{"compound": "Ta3TiV2C6", "space_group": "P3m1", "system": "substitutional Ge on the C site (site 2 of 6), 1 out of 24", "method": "r²SCAN+rVV10", "remark": "doubtful: the cells may differ in a second way, such as a distortion that only some of them made, so their differences needn't come from the stated change", "energy of substitution [eV]": 4.26}
{"compound": "HfZrSe3Te", "space_group": "C2/m", "system": "sheet, 2 layers", "method": "HSE06+D3", "computed minimum direct band gap [eV]": 0.546}
{"compound": "MgCdZnSe3", "space_group": "P3m1", "method": "r2SCAN", "computed minimum direct band gap [eV]": 1.591}
{"compound": "Ti5Mo3", "space_group": "P4/mmm", "method": "PBEsol", "min. optical phonon freq. at Γ (imag. as negative) [cm-1]": -26.40}
{"compound": "CrPdAu2", "space_group": "P4/mmm", "method": "LDA (VWN)", "average DOS within approximately ±0.4 eV of the Fermi level [states/eV per atom]": 0.722, "spin polarization P close to the Fermi level [%]": 79.55, "largest single-site spin moment (m_max) [μ_B]": 3.489}
{"compound": "rocksaline MgMoN2", "system": "substitutional Mn on the Mg site, 25% Mn doping", "method": "HSE06", "computed largest energy gap near the Fermi level [eV]": 1.061, "computed highest occupied to lowest unoccupied eigenvalue gap [eV]": 1.061, "M_tot per cell [μ_B]": 5, "largest single-site spin moment (m_max) [μ_B]": 4.324}
{"compound": "TaWS3Se", "space_group": "Cm", "method": "rVV10", "E_f [eV atom⁻¹]": -0.90}
{"compound": "MgZn2Te3", "space_group": "Cmc21", "system": "neutral Mg vacancy, 24-atom cell", "method": "HSE06", "remark": "doubtful: the moment doesn't fit the electron count, so bands are partly filled on this k-mesh", "computed largest energy gap near the Fermi level [eV]": 1.905, "computed highest occupied to lowest unoccupied eigenvalue gap [eV]": 0.000, "M_tot per cell [μ_B]": 1, "largest single-site spin moment (m_max) [μ_B]": 0.279}
{"compound": "Hf2Ti2C3N", "space_group": "R-3m", "system": "neutral N vacancy, 32-atom cell, μ_i = μ_i(pure element)", "method": "r2SCAN", "E_f [eV]": 2.89}
{"compound": "WSe6ICl6", "space_group": "P-1", "system": "neutral Se vacancy (site 2 of 3), 28-atom cell, from the pure elements", "method": "rMS-RPBEl", "remark": "doubtful: it includes the strain energy of another functional's geometry", "E_f [eV]": -0.16}
{"compound": "La4Pt3Ni", "space_group": "Pmm2", "system": "neutral Ni interstitial, 32-atom cell", "method": "r²SCAN+rVV10", "average DOS within approximately ±0.4 eV of the Fermi level [states/eV per atom]": 0.698}
{"compound": "FeNiSb6", "space_group": "C2/m", "system": "neutral Sb vacancy (site 3 of 4), 32 atoms per supercell", "method": "r2SCAN", "average outward relaxation of the first-neighbor shell around the defect [angstrom]": 0.090, "greatest distance moved by any host atom [angstrom]": 0.419}
{"compound": "Ba2ScSbO6", "space_group": "Fm-3m", "system": "Ge substituting for Sb, 1 in 4", "measured": "undoped Ba2ScSbO6 (Fm-3m): band gap = 4.2 eV (powder, diffuse reflectance)", "method": "HSE06", "computed largest energy gap near the Fermi level [eV]": 4.632, "computed highest occupied to lowest unoccupied eigenvalue gap [eV]": 0.366, "largest single-site spin moment (m_max) [μ_B]": 0.136}
{"compound": "MoNiSi", "space_group": "Pnma", "system": "(1 0 0)-oriented surface, 8.9 Å thick film", "method": "PBEsol", "surface energy σ [J/m^2]": 3.19}
{"compound": "MgHfZn2", "space_group": "Fm-3m", "system": "substitutional Ga on the Zn site, 1 out of 16", "method": "PBEsol", "energy of substitution [eV]": -0.07}
{"compound": "Y2Sc4Sn3O2", "space_group": "I4/mmm", "system": "substitutional Ge on the Sn site (8-fold site), 1 out of 9", "method": "r²SCAN+SOC", "remark": "doubtful: it includes the strain energy of another functional's geometry", "energy of substitution [eV]": -0.57}
{"compound": "Mo3Ru2Ni", "space_group": "P-6m2", "system": "(11-20)-oriented surface, 8.2 Å thick film", "method": "r²SCAN+rVV10", "surface energy σ [J/m^2]": 3.04}
{"compound": "InGaSeTe", "space_group": "P6_3mc", "system": "two-dimensional crystal, 3-layer stack", "method": "HSE06+D3", "remark": "doubtful", "conduction band minimum below the vacuum level [eV]": 4.69}
{"compound": "NaAcTe2", "space_group": "R-3m", "system": "(11-20) surface, 4.7 Å film", "method": "N12-SX", "conduction band minimum below the vacuum level [eV]": 2.07}
{"compound": "Sr6Sb3O2", "system": "(101) thin film, film thickness ~15 Å, plane indexed on the ordered lattice, C replacing the outermost O atoms", "method": "HSEsol", "E_vac − E_F [eV]": 3.56}
{"compound": "MgPdAuZn", "space_group": "F-43m", "method": "r2SCAN", "average DOS within approximately ±0.2 eV of the Fermi level [states/eV per atom]": 0.296, "Fermi velocity averaged over the Fermi surface [10⁵ m/s]": 11.72}
{"compound": "ordered Ta0.5Nb0.5Mo", "space_group": "Cmm2", "system": "(0 1 0)-oriented surface, 11.4 Å thick film", "method": "HSE06", "computed E_g [eV]": 0.00}
{"compound": "YbNi2Si2", "space_group": "I4/mmm", "method": "HSE06", "average DOS within approximately ±0.2 eV of the Fermi level [states/eV per atom]": 0.497}
{"compound": "orthorhombic perovskite yttrium scandate", "measured": "YScO3 (phase not stated): band gap = 5.8 eV (film, co-sputtered on Ge)", "method": "DD-RSH-CAM", "computed largest energy gap near the Fermi level [eV]": 7.872, "computed highest occupied to lowest unoccupied eigenvalue gap [eV]": 7.872}